CdI2-type PtSe2 | rev-vdW-DF2 | V/N 21.4 Å³/atom; vs experiment: volume = 20.18 Å³/atom (diffraction)
A15 Mo3Si | PBEsol | V/N 14.4 Å³/atom; vs experiment: volume = 14.61 Å³/atom (diffraction)
Cu6Sn5 [C2/c, #15], +1.5% biaxial strain in the (001) plane | r2SCAN | V/N 18.0 Å³/atom; vs experiment: unstrained Cu6Sn5 (C2/c): volume = 17.78 Å³/atom (diffraction)
MgYGa [P-62m] | PBEsol | V/N 21.9 Å³/atom; vs experiment: volume = 22.47 Å³/atom (293 K, diffraction)
SnGe2O6 [C2], +2% biaxial strain in the (010) plane | TPSS | V/N 16.2 Å³/atom
ordered GaSe0.5S0.5 [P-6m2, #187] | r2SCAN+rVV10 | V/N 23.1 Å³/atom
Ti [P6/mmm, #191] | PBE | V/N 17.2 Å³/atom; vs experiment: Ti (P63/mmc): volume = 17.66 Å³/atom (diffraction)
TlGaBi2 [P3m1, #156] | PET-OMat-S (machine-learned potential) | V/N 38.4 Å³/atom